Calculated properties

TaWS₃Te in P3m1, +3% strain applied along the [11̄00] axis; r2SCAN+D3(BJ) (remark: without LO-TO splitting); highest Γ-point phonon frequency 396 cm^-1
Sr2AuBiO6 in C2/m; GGA-PBEsol; formation energy from the elements -1.65 eV atom⁻¹
Mo₂GaC in R3m; GGA-PBEsol; directionally averaged resistivity–mean free path product 10.74 10⁻¹⁶ Ω m²; ρ_0λ within the basal plane 8.700 10⁻¹⁶ Ω m²; ν (Hill average) 0.262; isotropic aggregate V_P 6.529 km/s; v_t (polycrystal) 3.706 km/s; Debye temperature (elastic) 522.8 K
AuSBr in P1̄; optB88-vdW; mean atomic volume 25.9 Å³ per atom
TaTiMo₂ in C2/m; HSE; DOS within ~0.2 eV of E_F 0.838 states/eV per atom; ⟨v_F⟩ 5.360 10⁵ m/s
NiCo2Ga3 in P4/mmm; PET-OMat-S (machine-learned potential); lowest zone-center optical phonon frequency (negative if imaginary) 104.2 cm^-1
CsAgLi₂Sn₂S₄ in Cm; HSE; mean atomic volume 30.5 Å³ per atom
BeTe in F4̄3m, +0.5% strain applied along the [001] axis; DD-RSH-CAM; calculated minimum vertical band gap 4.641 eV; vs lab value: unstrained BeTe (zinc blende, F-43m): smallest direct gap 4.1 eV (300 K, optical reflection)
ScRhSi in P6̄2m; GGA-PBEsol (remark: without LO-TO splitting); highest Γ-point phonon frequency 393 cm^-1
NaCuHgSnSSe3 in P1; MS2; calculated VBM–CBM gap 0.15 eV
t-HfO₂, -1% strain applied along the [110] axis; HSE06+BSE; BSE refractive index at 589 nm 2.249; vs lab value: unstrained HfO2 (phase not stated): refractive index 2.08 (at 480 nm)
Na₂SeS in P6₃mc; OFR2 (remark: doubtful); m_h* (harmonic average over directions) 0.778 m_0
D022 TaNi3 in I4/mmm; r²SCAN (remark: without LO-TO splitting); highest Γ-point phonon frequency 254 cm^-1
MoNi₅ in Cmmm; r²SCAN; calculated VBM–CBM gap 0.00 eV
HfZrMoCu in P4mm; HSE (remark: without LO-TO splitting); highest Γ-point phonon frequency 222 cm^-1
GaBAsSb in I2₁2₁2₁; GGA-PBEsol; bulk modulus B_0 84 GPa
HfTiB₄ in Pmmm; HSE; calculated VBM–CBM gap 0.00 eV
BaSr2Mg2O5 in C2/m; r²SCAN; formation energy from the elements -2.68 eV atom⁻¹
Li₂InBr₃ in P4̄m2, 4 GPa; r²SCAN (remark: without LO-TO splitting); highest Γ-point phonon frequency 455 cm^-1
YGaAl₂N₄ in Pmm2; PET-OMat-S (machine-learned potential); mean atomic volume 12.6 Å³ per atom
CdZn3Se2STe in Cm; LDA; m_e* 0.08 m_0
Pt2CdGa in P4/mmm; AM05; DOS within ~0.2 eV of E_F 0.323 states/eV per atom
CuAu-ordered InGaP2 in P-4m2, +1% uniaxial strain along [001]; HSE; calculated minimum vertical band gap 1.765 eV; vs lab value: unstrained InGaP2 (alloy, F-43m): band gap 1.9 eV (295 K)
Ga₂AlSb₃ in C222₁; PET-OMat-S (machine-learned potential); mean atomic volume 30.1 Å³ per atom